Simulation summary

| crystal | symmetry | case | theory | remark | V/N [Å³/atom] | experiment |
|---|---|---|---|---|---|---|
| CaAg$_{2}$Se$_{4}$ | I4$_{1}$/a | - | r²SCAN+SOC | - | 24.6 | - |
| Tl$_{3}$BiSe$_{4}$ | I4/mmm | - | OFR2 | - | 27.4 | - |
| Lu3ScN2O3 | Cm | - | r2SCAN | - | 14.1 | - |
| chalcopyrite-type CuPN$_{2}$ | - | +2.25% [110] uniaxial strain | r2SCAN | - | 9.6 | - |
| Ta | Im-3m | +2% uniaxial strain along [001] | LDA | - | 17.2 | unstrained Ta (Im-3m): volume = 18.06 Å³/atom (diffraction) |
| RbSnBr$_{3}$ | R-3c | - | PET-OMAD-S (machine-learned potential) | - | 36.7 | - |
| La$_{2}$IrAg | P4/mmm | - | HISS+SOC | - | 25.1 | - |
| MgZnO$_{2}$ | C2/m | - | r2SCAN | - | 9.5 | - |
| CdZn$_{3}$O$_{4}$ | R3m | - | vdW-DF3-opt2 | - | 13.0 | - |
| PbGe2Si5 | Cm | - | PET-MAD-S 1.6 (machine-learned potential) | - | 23.0 | - |
| TaNbCN | Imm2 | - | MACE-MPA-0 (machine-learned potential) | - | 11.3 | - |
| Sb$_{2}$Se$_{2}$Te | R-3m | - | PET-OMat-S+D3(BJ) (machine-learned potential) | - | 28.2 | Sb2Se2Te (R3m): volume = 28.79 Å³/atom (diffraction) |
| Hg4CdS3Se2 | I4mm | - | PBEsol | - | 21.2 | - |
| TiCu$_{3}$ | Pm-3m | - | LDA | doubtful | 12.4 | - |
| CaScSb | I4/mmm | - | PET-OMAD-S (machine-learned potential) | - | 26.4 | - |
| In$_{3}$GaP$_{3}$As | Pm | pressurized to 6 GPa | LDA | - | 22.5 | - |